Computed values

LuCuNCl [P3m1, no. 156] | DFT-PBE (remark: without LO-TO splitting) | maximum zone-center phonon frequency (no LO-TO splitting): 610 1/cm
zinc-blende CdS [F-43m] | PW91 (remark: without LO-TO splitting) | maximum zone-center phonon frequency (no LO-TO splitting): 234 1/cm; vs experimental value: CdS (F-43m): highest zone-centre phonon 246 cm⁻¹ (film, 4.1 nm, 100 K, in situ resonant Raman)